First-principles data

HSE06 gives SrCa₂YPt (space group #123) a mean density of states in a window of roughly ±0.4 eV centred on EF of 0.664 states/eV per atom. HSE06 gives the (101̄0) facet of hcp barium (7.5 Å film) a calculated VBM–CBM gap of 0.00 eV. In experiments on bulk Ba (phase not stated), the band gap is 0 eV (metallic, no gap). r2SCAN gives the (1 1 0) facet of Co₂PtNi₂Al₅ (space group #123) (6.0 Å film) an electron work function of 4.92 eV. MS1 predicts that W replacing Sc in Sc₂Pd₅Al (space group #55) (1 in 8) has a mean density of states in a window of roughly ±0.4 eV centred on EF of 0.622 states/eV per atom. r2SCAN predicts that Na₂TlAs (space group #11) has a unit cell dimension a of 6.364 Å, a b lattice parameter of 4.508 Å and a c of 7.883 Å. vdW-DF2 gives Hf replacing Zr in zirconium tritelluride (space group #11) (1 in 8) (remark: doubtful) a mean density of states in a window of roughly ±0.4 eV centred on EF of 0.304 states/eV per atom. r2SCAN predicts that the (1 1 0) facet of MnPdGa₂ (space group #123) (3.9 Å film) has a magnetic moment of 0.87 μB/atom. HSE06 predicts that a neutral La vacancy defect (14-fold site) in Mg₃La₄Zn (space group #123) (32-atom cell, from the pure elements) (remark: doubtful: it includes the strain energy of another functional's geometry) has a formation energy E_f of 1.92 eV. r2SCAN gives MgRuIrSn (space group #216) an atomic volume of 15.6 Å^3/atom. M08-SO gives aluminum arsenide a calculated widest gap in the density of states around EF of 4.164 eV and a calculated HOMO-LUMO energy gap ΔEHL of 4.164 eV. In the lab, it shows a band gap of 2.16 eV. LDA gives a neutral In vacancy defect (site 1 of 3) in Mg₂In₅Bi (space group #55) (32-atom cell) a mean density of states in a window of roughly ±0.4 eV centred on EF of 0.452 states/eV per atom. r²SCAN+rVV10 gives Ge replacing In in CuAu-ordered copper indium sulfide (1 in 8) a cell spin magnetic moment of 0.926 μB and a largest atomic spin magnetic moment of 0.134 μB. r2SCAN gives Fr2AsP2 (space group Fmmm) a unit cell dimension a of 9.858 Å, a b lattice parameter of 10.40 Å and a c of 15.43 Å. WC gives the (0 1 0) facet of Au₃Cu₂In (space group #65) (19.4 Å film) a mean density of states in a window of roughly ±0.2 eV centred on EF of 0.310 states/eV per atom. AM05 gives a (100) thin film of Ca₂Cu₂Ga (about 8 Å thick, with Cd for the outermost Ca) an electron work function of 4.15 eV. HSE06 gives Al replacing Si (site 3 of 5) in Sn₆GeSi₅ (space group #6) (1 in 10) a ΔE_sub of 0.07 eV. rVV10 predicts that Ir on a lattice site in alpha-tin (1 in 32) has a mean density of states in a window of roughly ±0.4 eV centred on EF of 0.236 states/eV per atom. r2SCAN gives body-centered cubic silver (remark: doubtful: two programs disagree under PBEsol) an extinction coefficient at 589 nm of 3.050, a n(193 nm) of 1.087 and an extinction coefficient at 193 nm of 1.078. As measured, Ag (Fm-3m) has a refractive index of 0.06 (at 600 nm). r2SCAN predicts that a neutral S vacancy defect (site 6 of 9) in a sheet of W₂Mo₃S₉Se (30-atom cell) (remark: doubtful) has an ionization energy of 5.76 eV. r²SCAN+D3(BJ) predicts that the (112̄0) facet of Ga₅NP₃As (space group #160) (7.5 Å film) has a surface energy of 0.76 J/m2. PBEsol gives the (1 1 0) facet of CoNiCuAl (space group #216) (4.0 Å film) a magnetic moment of 0.30 μB/atom. PET-MAD-S 1.6 (machine-learned potential) predicts that the (10-10) surface of Ba2MgSn6 (space group P-3m1) (6.0 Å film) has a surface energy of 0.40 J/m2. PBEsol gives the (112̄0) facet of SrPdAs (space group #194) (6.4 Å film) a mean density of states in a window of roughly ±0.2 eV centred on EF of 1.163 states/eV per atom. r2SCAN gives a neutral Pd vacancy defect (next to 3 Au, 6 Pd and 3 Zn) in Pd₅Au₂Zn₂ (space group #12) (36-atom cell, from the pure elements) a formation energy E_f of 1.26 eV. r²SCAN+SOC predicts that Si replacing Ga (site 1 of 3) in Ca₃Ga₅ (space group #11) (1 in 20) (remark: doubtful: it includes the strain energy of another functional's geometry) has a ΔE_sub of 0.06 eV. HSE06 predicts that Nb3Rh (space group Fm-3m) has a mean density of states in a window of roughly ±0.2 eV centred on EF of 0.484 states/eV per atom and an avg. Fermi velocity vF of 4.166 10⁵ m/s. HSEsol gives a neutral B vacancy defect (8-fold site) in ScRh₃B₄ (space group #176) (32-atom cell) a mean density of states in a window of roughly ±0.4 eV centred on EF of 0.198 states/eV per atom. r2SCAN gives BaMnIrAs₂ (space group #119) (remark: not the ground state) a unit cell dimension a of 4.044 Å, a c of 13.29 Å, a ρ of 8.167 g/cc, a mean nearest-neighbour (NN) spacing of 2.672 Å and a shortest interatomic distance of 2.485 Å. PBEsol+U predicts that a neutral K vacancy in K2SrNiN6O12 (space group Fm-3) (44-atom cell) has a calculated widest gap in the density of states around EF of 1.456 eV and a calculated HOMO-LUMO energy gap ΔEHL of 0.000 eV. r²SCAN+SOC predicts that Mg substituting for Ag (4-fold site) in Sr2Ag3ZnAl4 (space group C222) (1 in 9) has a ΔE_sub of 0.37 eV. HSE06 predicts that the (1 0 0) facet of scandium tantalate (space group #31) (3.9 Å film) has a mean nearest-neighbour (NN) spacing of 1.859 Å, a height difference between the highest and lowest nuclei in the film of 2.455 Å and a shortest interatomic distance of 1.834 Å. PBEsol gives HfNi₈ (space group #139) a frequency of the lowest Γ-point optical mode (negative values denote imaginary frequencies) of 130.3 cm^-1.